DFT results

TaVMoRh (F$\bar{4}$3m) | PBEsol | resistivity at 300 K: 48 μΩ cm
Li2MgHgF6 (R3), +3% uniaxial strain along [0001] | PBEsol (remark: without LO-TO splitting) | highest zone-center phonon frequency: 436 cm⁻¹
copper selenophosphate (P$\bar{4}$3m), -0.5% (001) biaxial strain | SevenNet-l3i5 (machine-learned potential) (remark: without LO-TO splitting) | highest zone-center phonon frequency: 274 cm⁻¹
silicon(IV) oxide (C222$_1$), +4.5% [001] uniaxial strain | TASK (remark: doubtful: the cell's symmetry or starting geometry may have kept it from a lower structure) | calculated smallest direct gap: 8.643 eV [lab value: unstrained SiO2 (P42/mnm): optical gap 8.75 eV (single crystal, 290 K, optical absorption threshold)]
Sr$_4$PBiO (I4mm) | AM05 (remark: doubtful) | hole mass (harmonic mean over directions): 0.281 m_e
BeCN$_2$ (I$\bar{4}$m2), +4.5% (001) biaxial strain | DD-r2SCANH | calculated band gap: 6.5 eV
Li$_2$H$_4$O$_2$BrI (Pmm2), +0.5% [001] uniaxial strain | r2SCAN | longest distance from Li to its first shell of neighbours: 2.051 Å | mean transverse strain: -0.159 %
Hg$_2$ZnSSe$_2$ (P3m1) | Stillinger-Weber (force field) | volume: 25 Å³ per atom